Task: estimate the vdW-DF2 result for Cd$_{3}$ZnSe$_{2}$Te$_{2}$ (No. 156) (remark: without LO-TO splitting).
Answer: top zone-centre optical mode 170 1/cm

Q: What does r2SCAN+D3(BJ)-ATM give for NaRhS$_{2}$ (No. 166)?
A: The cell volume per atom is 17 Å³ per atom.

Task: estimate the GGA-PBEsol result for Ti$_{2}$Mo$_{2}$N$_{3}$ (No. 12).
Answer: heat of formation -1.2 eV per atom

Task: estimate the r²SCAN result for Li$_{2}$YRhO$_{4}$ (No. 10).
Answer: cell volume per atom 11 Å³ per atom

Task: estimate the r²SCAN result for Al6P5As (P-4m2) (+0.8% uniaxial strain along [001]).
Answer: strain energy 0.383 meV/atom and uniaxial tensile stress (negative in compression) 0.746 GPa

Task: estimate the r²SCAN result for AlCdInO$_{4}$ (No. 160).
Answer: heat of formation -2.2 eV per atom

Task: estimate the GGA-PBEsol result for Mg4CdS5 (I-4m2).
Answer: electron effective mass m* 0.24 m_0

Task: estimate the vdW-DF2 result for SrPbSO$_{6}$ (No. 149) (fixed CaPbSO$_{6}$ cell).
Answer: lowest optical phonon frequency at Γ (imaginary shown as negative) -47.00 1/cm

Q: What does r²SCAN give for Sc6Sn2N (Fm-3m) (remark: without LO-TO splitting)?
A: The top zone-centre optical mode is 450 1/cm.

Q: What does r2SCAN+D3(BJ) give for Be$_{6}$S$_{5}$O (No. 157) ((0001) plane strained biaxially by +0.8%)?
A: The static dielectric constant κ is 8.

Task: estimate the MEAM (force field) result for L12 TiPd$_{3}$ ((111) plane strained biaxially by -1.5%) (remark: without LO-TO splitting).
Answer: top zone-centre optical mode 275 1/cm

Q: What does MS0 give for SrH$_{4}$O$_{2}$BrCl (No. 8)?
A: The cell volume per atom is 18 Å³ per atom.

Q: What does GGA-PBEsol give for 15R-ZnS (under uniaxial strain of +3.6% in the [11$\bar{2}$0] direction)?
A: The cell volume per atom is 19 Å³ per atom.
When unstrained ZnS (15-layer polytype, R3m) is measured, the volume is 19.85 Å³/atom (diffraction).

Q: What does PET-OMat-S (machine-learned potential) give for antiperovskite Mn3HgN (Pm-3m) (remark: not the ground state)?
A: The cell volume per atom is 13 Å³ per atom.

Q: What does MACE-MPA-0 (machine-learned potential) give for Cu$_{2}$Lu$_{2}$STe$_{3}$ (No. 5)?
A: The heat of formation is -0.9 eV per atom.

Q: What does HSE give for ordered Rb0.5K0.5SbS2 (C2) ((001) plane strained biaxially by -0.8%)?
A: The computed bandgap is 2.4 eV.

Task: estimate the r²SCAN result for TiHfGa6 (P4/mmm).
Answer: phonon resistivity ρ$_{ph}$ perpendicular to c at room temperature 19.71 μΩ·cm, c-axis electron-phonon resistivity at room temperature 19.42 μΩ·cm, λ$_{ep}$ 0.814 and electron mean free path (EMFP) at room temperature 4.860 nm

Q: What does MS-B86bl give for TiRuWN$_{3}$ (No. 174)?
A: The cell volume per atom is 10 Å³ per atom.

Task: estimate the rVV10 result for Ta3NbS8 (R-3m).
Answer: bulk modulus B 46 GPa

Task: estimate the r²SCAN result for CrGe$_{2}$ (No. 139) (remark: without LO-TO splitting).
Answer: top zone-centre optical mode 287 1/cm

Task: estimate the GGA-PBEsol result for Ta$_{3}$Sn (No. 123).
Answer: heat of formation 0.0 eV per atom

Q: What does DFT-LDA give for CaAg$_{2}$P (No. 8) (remark: doubtful: the differences between the cells may be largely numerical noise or rounding)?
A: The isotropically averaged Drude plasma energy is 3.641 eV and the orientationally averaged ρλ figure of merit is 20.11 10⁻¹⁶ Ω m².

Task: estimate the HSE result for RbCl$_{2}$ (No. 139).
Answer: computed E$_{g}$ (direct) 4.248 eV

Task: estimate the vdW-DF-cx result for Y$_{3}$C (No. 167).
Answer: computed bandgap 0.0 eV